DFT results

Crystal; Space group; System; Method; Remark; Calculated smallest direct gap [eV]; measured
rhombohedral GaAlNP; #160; (112̄0) slab, 3.5 Å film; HSEsol; -; 3.632; -
monoclinic ordered Hf₀.₅Ti₀.₅O₂; #11; (010) slab, 3.6 Å film; HSEsol; doubtful: the cells may differ in a second way, such as a distortion that only some of them made, so their differences needn't come from the stated change; 5.518; -
SrHfO3; Pnma; (001) surface, 11.5 Å film; r2SCAN; -; 4.264; SrHfO3 (Pnma): band gap 6.1 eV (film, spectroscopic ellipsometry)
zinc-blende GaP; F-43m; (110) surface, 11.7 Å film; WC; -; 1.766; bulk GaP (zincblende, F-43m): smallest direct gap 2.78 eV (300 K, at zone centre)
monoclinic ordered Sn₀.₅Ge₀.₅Se₀.₅Te₀.₅; #6; ultrathin sheet, 1 layer; GLLB-SC; -; 1.567; -
hexagonal indium(II) telluride; #187; -; HSE06@PBE; -; 0.872; InTe (I4/mcm): band gap 0.22 eV (polycrystal, optical absorption)
lonsdaleite (carbon); -; (101̄0) slab, 10.8 Å film, hydrogen-capped; HSEsol; -; 2.759; bulk C (diamond, Fd-3m): smallest direct gap 7.4 eV (300 K)
hexagonal boron nitride; #187; ultrathin sheet, 2 layers; rSCAN; -; 5.130; BN (hexagonal (layered), P63/mmc): smallest direct gap 6.42 eV (film, 300 K, photocurrent excitation spectroscopy)
In4TeSeS2; Pm; sheet, 1 layer; HSE06@PBE; -; 2.052; -
3R-MoSSe; #160; -; HSE06; -; 2.248; -
tetragonal tin(II) oxide; -; ultrathin sheet, 2 layers; LDA; -; 2.139; bulk SnO (P4/nmm): smallest direct gap 2.27 eV
4H-lead diiodide; #186; ultrathin sheet, 3 layers; LDA; -; 2.219; PbI2 (P63mc): optical gap 2.58 eV (nanostructure, 3 layers, 3 nm, 4 K, exciton photoluminescence peak wavelength)
trigonal ordered AlP₀.₅As₀.₅; #156; -; HSE06@PBE; -; 2.774; -
gallium(III) antimonide; -; film, in (101̄0) orientation,, about 11 Å thick, with P for the outermost Sb; HSE06@PBE; -; 0.916; -
monoclinic Te₂GeO₆; #14; -; PW91; -; 3.892; -
monoclinic disilver carbonate; -; (001) slab, 14.8 Å film; HSE06@PBE; -; 2.192; -
tetragonal thallium indium selenide; -; -; HSE06@PBE; -; 0.912; smallest direct gap 1.36 eV (TlSe type, single crystal, forbidden direct transition, extrapolated to zero pressure, optical absorption)
monoclinic ordered Cd₀.₇₅Hg₀.₂₅S₀.₅Se₀.₅; #8; (010) slab, 10.8 Å film; GLLB-SC; -; 2.248; -
t-hafnium dioxide; -; (100) slab, 5.4 Å film; PBE; -; 2.507; bulk HfO2 (monoclinic, P21/c): smallest direct gap 5.61 eV (powder, 300 K, diffuse reflectance)
Ga3Al2As5; Imm2; (100) surface, 8.1 Å film; rSCAN; -; 1.413; Al0.40Ga0.60As (alloy, F-43m): band gap 1.92 eV (film, 296 K, band-edge photoluminescence peak energy, composition by AES)
monoclinic ordered Mg₀.₈Zn₀.₂O; #12; (100) slab, 17.2 Å film; HSE06@PBE; -; 1.789; -
Sb4Se3Te3; C2/m; (010) surface, 4.2 Å film; HSE06; -; 2.106; -
Ga3P3H2; R3m; -; PBE+D3(BJ); -; 1.463; -
rhombohedral ordered Cd₀.₂Zn₀.₈Se; #160; -; r2SCAN; -; 1.292; Cd0.2Zn0.8Se (alloy, zincblende, F-43m): band gap 2.37 eV (film, 300 K, spectroscopic ellipsometry)